Calculated properties

## tetraindium tritelluride in R-3m
the learned potential PET-MAD, at its own relaxed structure and not DFT's results
volume V after geometry optimisation with a machine-learned force field: 36.26 A^3/atom
E_f (MLIP energies, MLIP-relaxed geometries): -0.344 eV atom⁻¹
MLIP energy above competing phases (MLIP-relaxed structures): 78 meV atom⁻¹
observed: In4Te3 (Pnnm): volume = 31.62 Å³/atom (diffraction), formation enthalpy = -235.5 kJ/mol (powder, 298.15 K, bomb calorimetry of the reaction with Te to InTe)

## Ra2P2S6 in P-1
r²SCAN+rVV10 results
ΔEf: -1.37 eV atom⁻¹

## NaAlSiS4 in I-4
r2SCAN results
average volume per atom: 24.2 A^3/atom

## PbSnS2 in Pmc21
vdW-DF-cx results
average volume per atom: 24.6 A^3/atom